{"compound": "Ge2SiN4", "space_group": "Cc", "system": "-3% uniaxial strain along [010]", "method": "PBEsol", "V/N [A^3/atom]": 10.6}
{"compound": "K2FeNiF6", "space_group": "Pbam", "method": "PBE+U", "V/N [A^3/atom]": 14.0}
{"compound": "Sr2ZrTiO6", "space_group": "P4mm", "method": "PBE", "remark": "doubtful", "effective mass of electrons [m0]": 0.73}
{"compound": "tetragonal ordered PbSe₀.₅Te₀.₅", "space_group": "P4/mmm", "method": "PET-OMAD-S (machine-learned potential)", "remark": "without LO-TO splitting", "highest phonon wavenumber at q = 0 (without LO–TO splitting) [1/cm]": 83}
{"compound": "orthorhombic TaWGe₂Si₂", "space_group": "Amm2", "method": "PET-OMat-S (machine-learned potential)", "V/N [A^3/atom]": 15.0}
{"compound": "cubic MgPtAgGa", "space_group": "F-43m", "system": "under an applied pressure of 2 GPa", "method": "revPBE", "electronic density of states near the Fermi level (within about 0.2 eV) [states/eV per atom]": 0.305, "average Fermi velocity [10⁵ m/s]": 10.62}
{"compound": "Ga2NP", "space_group": "Cm", "method": "LDA", "V/N [A^3/atom]": 15.1}
{"compound": "monoclinic TiNb₂Mo₅", "space_group": "Cm", "system": "biaxial ε_∥ = -2.4%, (001) plane", "method": "r2SCAN", "longest Nb–X distance (X = first-shell neighbor) [Å]": 3.308, "ε_zz (z normal to the (001) plane) [%]": 2.577}
{"compound": "tetragonal calcium selenogallate (CaGa₂Se₄)", "space_group": "I-4", "method": "LDA", "E_form [eV/atom]": -0.96}
{"compound": "orthorhombic ordered Sn₀.₂₅Ge₀.₂₅Si₀.₅O₂", "space_group": "Pmmm", "system": "biaxial ε_∥ = +2%, (001) plane", "method": "PET-MAD-S 1.6 (machine-learned potential)", "V/N [A^3/atom]": 9.6}
{"compound": "trigonal TiTaAl₂", "space_group": "P3m1", "method": "LDA", "electronic density of states near the Fermi level (within about 0.4 eV) [states/eV per atom]": 0.853}
{"compound": "rhombohedral In₄GaAl₂P₇", "space_group": "R3m", "system": "under an applied pressure of 0.5 GPa", "method": "PET-OMAD-S (machine-learned potential)", "V/N [A^3/atom]": 23.0}
{"compound": "Sb₂AsPS₈", "system": "2D sheet", "method": "PBEsol", "computed band gap E_g [eV]": 0.74}
{"compound": "rhombohedral ordered CsPbBr₁.₅Cl₁.₅", "space_group": "R-3m", "method": "HSE06@PBE", "computed direct band gap [eV]": 2.249, "experiment": "CsPbBr1.5Cl1.5 (alloy, Pnma): band gap 2.6 eV (diffuse reflectance)"}
{"compound": "tetragonal CuScGaC₂", "space_group": "P-4m2", "method": "PBEsol", "theoretical density [g/cm3]": 5.148, "average nearest-neighbour interatomic distance [Å]": 2.194, "a-axis lattice constant [Å]": 3.724, "length of lattice vector c [Å]": 4.705, "⟨d_NN⟩ (Cu site, 4-fold coordination) [Å]": 2.188}
{"compound": "rhombohedral V₇MnO₁₂", "space_group": "R-3", "method": "PBE+U", "V/N [A^3/atom]": 10.6}
{"compound": "monoclinic MoCrBi₄", "space_group": "C2", "method": "PBEsol", "total magnetic moment per atom [μB/atom]": 0.00}
{"compound": "orthorhombic ordered PtGe₀.₅Si₀.₅", "space_group": "Pmc2₁", "method": "r2SCAN", "remark": "doubtful: it includes the strain energy of another functional's geometry", "E_form [eV/atom]": -0.57}
{"compound": "hexagonal yttrium orthoaluminate", "space_group": "P6₃/mmc", "method": "PBEsol", "theoretical density [g/cm3]": 4.664, "average nearest-neighbour interatomic distance [Å]": 1.931, "a-axis lattice constant [Å]": 3.444, "length of lattice vector c [Å]": 11.36, "minimum distance from Al to any other atom [Å]": 1.809, "experiment": "a = 3.68, c = 10.52 Å ((1,0)-type); YAlO3 (Pnma): density 5.37 g/cm³ (298 K, Ce-activated)"}
{"compound": "tetragonal TiVC₂", "space_group": "P4/mmm", "system": "with the lattice vectors of TiNbC₂", "method": "PBE", "average nearest-neighbour interatomic distance [Å]": 2.200, "⟨d_NN⟩ (V site, 6-fold coordination) [Å]": 2.208}
{"compound": "hexagonal ReSSe", "space_group": "P-6m2", "system": "with the lattice vectors of WSSe", "method": "PBEsol", "computed band gap E_g [eV]": 0.00, "experiment": "unstrained ReSSe (alloy, P-1): optical gap 1.39 eV (exciton peak in optical absorption)"}
{"compound": "tetragonal Ga₂NSb", "space_group": "P-4m2", "method": "PET-OMat-S (machine-learned potential)", "remark": "doubtful: the cell is unstable against strain in DFT", "stiffness matrix element C11 [GPa]": 60.02, "stiffness matrix element C12 [GPa]": 98.61, "stiffness matrix element C13 [GPa]": 55.68, "stiffness matrix element C33 [GPa]": 94.74, "stiffness matrix element C44 [GPa]": 30.08}
{"compound": "hexagonal gallium nitride", "method": "LDA", "lowest ω_opt(Γ) (< 0 if imaginary) [1/cm]": 139.9}
{"compound": "fcc palladium", "method": "GFN1-xTB (tight binding)", "modulus of rigidity (Hill average) [GPa]": 12.65, "E_VRH [GPa]": 36.92, "stiffness matrix element C11 [GPa]": 154.9, "stiffness matrix element C12 [GPa]": 147.1, "stiffness matrix element C44 [GPa]": 26.31, "Poisson's ratio ν_H in the Hill approximation": 0.459, "experiment": "shear modulus 48.1 GPa (293 K), Young's modulus 117 GPa (99.5% purity), C11 227 GPa (single crystal), C12 176.1 GPa (0 K, low-temperature limit), C44 71.37 GPa (single crystal, 293 K, ultrasonic), Poisson's ratio 0.39 (fcc)"}